{"formula": "HgCdSn₂Sb₄", "sg": "I4̄", "xc": "r2SCAN+rVV10", "modulus of rigidity [GPa]": 20, "Young's modulus [GPa]": 53}
{"formula": "InAsO₃", "sg": "R3m", "xc": "DFT (r2SCAN)", "theoretical density [g/cm3]": 5.07, "decomposition energy ΔEd (compound minus competing phases) [meV/atom]": 39, "E_coh per atom [eV/atom]": 4.25}
{"formula": "Sc₆In₂O", "sg": "Fm3̄m", "case": "(100) facet", "xc": "DFT (r2SCAN)", "remark": "on the Sc4O side of (100), next to Sc", "r2SCAN activation energy for dissociation of adsorbed N₂ [eV]": 0.76, "final-state energy for N₂ dissociation onto adjacent sites (r2SCAN) [eV]": -8.19}
{"formula": "diopside (calcium magnesium metasilicate)", "sg": "C2/c", "xc": "GW (G0W0 from r2SCAN)", "theoretical electronic band gap [eV]": 8.52}
{"formula": "ilmenite-type magnesium metastannate", "xc": "hybrid DFT (HSE06)", "theoretical Eg (direct) [eV]": 4.82, "theoretical density [g/cm3]": 5.64, "decomposition energy ΔEd (compound minus competing phases) [meV/atom]": 15}
{"formula": "hafnium triselenide", "sg": "P2₁/m", "xc": "an optimally tuned hybrid with spin-orbit coupling", "theoretical electronic band gap [eV]": 1.07, "experimental value": "optical gap = 1.02 eV (ZrSe3 type, diffuse reflectance spectroscopy)"}
{"formula": "Mg2TeSe", "sg": "R3m", "case": "Sb on Te's site", "xc": "r2SCAN+rVV10, against HSE06's band edges", "donor ionization energy [eV]": 2.12, "acceptor ionization energy [eV]": 1.28, "deepest defect transition level, from the nearer of the VBM and CBM [eV]": 1.28}
{"formula": "Tm₂InTe", "sg": "Cmcm", "xc": "r2SCAN+rVV10", "volume per atom [Å³ per atom]": 26.9}
{"formula": "HfTiN₂", "sg": "R3̄m", "xc": "r2SCAN+rVV10", "modulus of rigidity [GPa]": 183, "Young's modulus [GPa]": 450}
{"formula": "HoZr3Ir2", "sg": "Pmc21", "case": "(102) surface", "xc": "DFT (r2SCAN)", "surface energy σ [J m-2]": 1.72}
{"formula": "Nd₃Co₁₃B₂", "sg": "P6/mmm", "xc": "DFT (r2SCAN)", "remark": "4f moments left out; the magnetic order is undecided", "magnetic moment [μB per atom]": 0.95, "experimental value": "saturation moment per atom = 0.9733 μB (295 K, neutron diffraction)"}
{"formula": "Mg₇Sc₁₆VO₃₂", "sg": "P4̄3m", "case": "(211) facet", "xc": "DFT (r2SCAN)", "remark": "may be polar", "surface energy σ [J m-2]": 1.63}
{"formula": "Ce3Au2Sb3", "sg": "P63/mmc", "case": "(10-15) surface", "xc": "DFT (r2SCAN)", "surface energy σ [J m-2]": 0.85}
{"formula": "Ni₆Sn₂B", "sg": "Fm3̄m", "xc": "r2SCAN+rVV10", "heat of formation [eV/atom]": -0.21}
{"formula": "Pr5UN6", "sg": "C2/m", "xc": "r2SCAN+rVV10", "remark": "4f moments left out", "largest local moment [Bohr magnetons]": 0.81, "magnetization [T]": 0.05, "magnitude of the spin polarization at the Fermi level [%]": 1, "energetic preference for ferromagnetism over the lowest-lying alternative ordering [meV per magnetic atom]": 7}
{"formula": "barium chlorate", "sg": "Fdd2", "xc": "hybrid DFT (HSE06)", "heat of formation [eV/atom]": -0.76, "experimental value": "Ba(ClO3)2 (phase not stated): formation enthalpy = -176.6 kcal/mol, or -0.8509 eV/atom (291 K)"}
{"formula": "alpha-germanium telluride", "xc": "hybrid DFT (HSE06)", "theoretical Eg (direct) [eV]": 0.96, "theoretical Eg (with SOC) [eV]": 0.63, "experimental value": "band gap = 0.6 eV (distorted rock salt)"}
{"formula": "Fe4Al3Ge", "sg": "P4/mmm", "case": "(110) surface", "xc": "DFT (r2SCAN)", "work function φ [eV]": 4.54}
{"formula": "rubidium metatitanate", "sg": "Cmcm", "xc": "hybrid DFT (HSE06)", "theoretical Eg (direct) [eV]": 5.23}
{"formula": "Ca2ZnSi3", "sg": "Fmmm", "xc": "DFT (r2SCAN)", "magnetic moment [μB per atom]": 0.00}
{"formula": "CuVP₂Se₆", "sg": "P1", "xc": "r2SCAN+rVV10", "exfoliation energy per unit area [meV/Å²]": 17.0}
{"formula": "Mg₂Cd₂Te₃Se", "sg": "C2", "xc": "r2SCAN+rVV10", "modulus of rigidity [GPa]": 14, "Young's modulus [GPa]": 38}
{"formula": "Sc₃IrO", "sg": "Cmcm", "xc": "DFT (r2SCAN)", "heat of formation [eV/atom]": -1.78}
{"formula": "Al₂GeTe", "sg": "I4̄2d", "xc": "HSE06+D3", "volume per atom [Å³ per atom]": 25.7}
{"formula": "magnesium metasilicate", "sg": "C2/c", "xc": "hybrid DFT (HSE06)", "theoretical Eg (direct) [eV]": 6.20, "experimental value": "MgSiO3 (enstatite, Pbca): band gap = 8.8 eV (300 K, normal-incidence specular reflectance)"}
{"formula": "Sc₄CN", "sg": "P2/m", "xc": "DFT (r2SCAN)", "theoretical density [g/cm3]": 3.36, "decomposition energy ΔEd (compound minus competing phases) [meV/atom]": 31, "E_coh per atom [eV/atom]": 5.74, "density of states at the Fermi level [per eV per atom]": 0.63}
{"formula": "HoH₂Cl", "sg": "R3̄m", "xc": "r2SCAN+rVV10", "volume per atom [Å³ per atom]": 14.0}
{"formula": "Ga₃AlP₄", "sg": "P4̄3m", "case": "(331) facet", "xc": "r2SCAN+rVV10", "remark": "may be polar", "surface energy σ [J m-2]": 1.34}
{"formula": "Cd2InBi5", "sg": "Cm", "case": "(010) surface", "xc": "RPBE", "work function φ [eV]": 4.06}
{"formula": "In₃GaBi₄", "sg": "P4̄3m", "case": "(100) facet", "xc": "r2SCAN+rVV10", "surface energy σ [J m-2]": 0.46}
{"formula": "PuPd7", "sg": "Fm-3m", "xc": "DFT (r2SCAN)", "largest local moment [Bohr magnetons]": 4.29, "magnetization [T]": 0.00, "magnitude of the spin polarization at the Fermi level [%]": 0.00, "energetic preference for ferromagnetism over the lowest-lying alternative ordering [meV per magnetic atom]": -244}
{"formula": "LaPd2P2", "sg": "I4/mmm", "case": "(103) surface", "xc": "the study of adsorption in HSE06+D4 (starting from r2SCAN's structures)", "adsorption energy ΔE_H calculated with HSE06+D4 [eV]": -0.37, "HSE06-D4 adsorption energy of CO [eV]": -0.61, "ΔΔE_ads(H − CO) with the D4-corrected HSE06 hybrid functional [eV]": 0.24}